| compound | symmetry | system | measured | theory | result |
|---|---|---|---|---|---|
| Ac3VN5 | I4/mcm | - | - | r2SCAN meta-GGA | E_form -1.36 eV atom⁻¹ |
| HgAu2SnTe2Se2 | C2 | - | - | HSE06+D3 | net magnetic moment μ 0.00 Bohr magnetons per atom |
| CsBi2Br7 | P-1 | - | - | HSE06 hybrid DFT | calculated VBM–CBM gap 3.67 eV |
| TiAl3-type NbGa3 | - | isolated Sn impurity | - | r2SCAN meta-GGA | solution energy of Sn 0.93 eV; heat of solution of tin at its solubility limit 0.93 eV; misfit volume of Sn 7.6 Å3; Sn–vacancy binding energy 0.48 eV |
| Cu3AsSeS3 | Cm | - | - | HSE06 hybrid DFT | calculated Eg^dir 1.01 eV; density 4.76 g/cm³; decomposition energy (negative if stable) 6 meV/atom |
| K2Zn3SiP4 | Ibam | - | - | HSE06 hybrid DFT | calculated Eg^dir 1.60 eV; density 3.21 g/cm³; decomposition energy (negative if stable) 16 meV/atom |
| Li2BaSi | Pmmn | - | volume = 25.00 Å³/atom (diffraction) | r2SCAN+rVV10 | V/N 24.4 Å^3/atom |
| LiNbO2 | P63/mmc | - | - | r2SCAN meta-GGA | E_form -2.61 eV atom⁻¹ |